Simulation summary

HSE06, Reuss's bound, as under hydrostatic pressure predicts that zircon-type TmPO₄ has a bulk modulus of 151 GPa. Measurements on it find a bulk modulus of 144 GPa (zircon, 300 K, high-pressure XRD).